At the DFT-PBEsol level, Ag1 Rh5 Se8 (F-43m) shows a formation energy per atom of -0.36 eV atom⁻¹. At the DFT (LDA) level, Ni2 Zr5 (C2/c) (remark: doubtful: it includes the strain energy of another functional's geometry) shows a formation energy per atom of -0.19 eV atom⁻¹. At the hybrid DFT (HSE06) level, Co1 Ni3 Pt4 Se16 (P1) (remark: doubtful: it includes the strain energy of another functional's geometry) shows a formation energy per atom of -0.39 eV atom⁻¹. According to DFT-PBEsol, Ga3 O14 Sb1 Si2 Sr3 (P321) has a formation energy per atom of -2.54 eV atom⁻¹. According to vdW-DF2, Co2 Ni2 Pd1 (R3m) (remark: doubtful: it includes the strain energy of another functional's geometry) has a formation energy per atom of 0.19 eV atom⁻¹. At the DFT-PBEsol level, LaRhNiSi2 (I-4m2) shows a formation energy per atom of -0.91 eV atom⁻¹. According to DFT (r2SCAN), Ti4AlSiN2 (P-6m2) has a formation energy per atom of -1.31 eV atom⁻¹. According to DFT (r2SCAN), C2 Ni1 Sc1 (P4/nmm) has a formation energy per atom of -0.44 eV atom⁻¹. At the r2SCAN+SOC level, platinum silicide (PtSi) (I4/mcm) (remark: doubtful: it includes the strain energy of another functional's geometry) shows a formation energy per atom of -0.57 eV atom⁻¹. In experiments on PtSi (Pnma), the formation enthalpy is -120 kJ/mol (298.15 K). At the rVV10 level, Y3PdCu2 (P4/mmm) (remark: doubtful: it includes the strain energy of another functional's geometry) shows a formation energy per atom of -0.47 eV atom⁻¹. According to MACE-MPA-0 (machine-learned potential), Al1 O2 S1 Y1 (P4mm) has a formation energy per atom of -2.88 eV atom⁻¹. At the r2SCAN+rVV10 level, Ag1 Al1 La4 (P4/mmm) shows a formation energy per atom of -0.19 eV atom⁻¹. According to DFT (LDA), Zr2Al2Si2C5 (R-3m) (remark: doubtful: it includes the strain energy of another functional's geometry) has a formation energy per atom of -0.33 eV atom⁻¹. According to DFT (r2SCAN), C2 Cr4 La1 Lu3 Si4 (Amm2) has a formation energy per atom of -0.43 eV atom⁻¹. According to r2SCAN+SOC, Ga2 Ge4 Ir4 Sr1 (I-42m) (remark: doubtful: it includes the strain energy of another functional's geometry) has a formation energy per atom of -0.54 eV atom⁻¹. At the vdW-DF-cx level, Al1 Li1 Mo1 Os1 (F-43m) (remark: doubtful: it includes the strain energy of another functional's geometry) shows a formation energy per atom of -0.24 eV atom⁻¹. According to rev-vdW-DF2, Al2 Nb1 O8 Ta1 (Cm) (remark: doubtful: it includes the strain energy of another functional's geometry) has a formation energy per atom of -3.10 eV atom⁻¹. According to BEEF-vdW, As1 Ni1 P1 Zr2 (P63/mmc) (remark: doubtful: it includes the strain energy of another functional's geometry) has a formation energy per atom of -1.13 eV atom⁻¹. At the DFT-PBEsol level, Sr2Ca2Si3GeN4 (Pm) shows a formation energy per atom of -0.80 eV atom⁻¹. At the SCAN+rVV10 level, I2 Pd1 Se1 (P-1) (remark: doubtful: it includes the strain energy of another functional's geometry) shows a formation energy per atom of -0.38 eV atom⁻¹. According to SevenNet-0+D3(BJ) (machine-learned potential), O3 Pb1 Ru1 (P21/m) (remark: doubtful: it relaxed to a cell whose proportions differ from the given one's by over 8%) has a formation energy per atom of -1.01 eV atom⁻¹. At the hybrid DFT (HSE06) level, SrMoO4 (I41/amd) shows a formation energy per atom of -2.60 eV atom⁻¹. In the lab, SrMoO4 (I41/a) shows a formation enthalpy of -1561.1 kJ/mol, or -2.6966 eV/atom (298 K). According to SCAN+rVV10, Au5 In2 Pd1 (Pbam) (remark: doubtful: it includes the strain energy of another functional's geometry) has a formation energy per atom of -0.23 eV atom⁻¹. According to MACE-MPA-0 (machine-learned potential), Cd1 Mg2 Se5 Zn2 (Imm2) has a formation energy per atom of -0.91 eV atom⁻¹.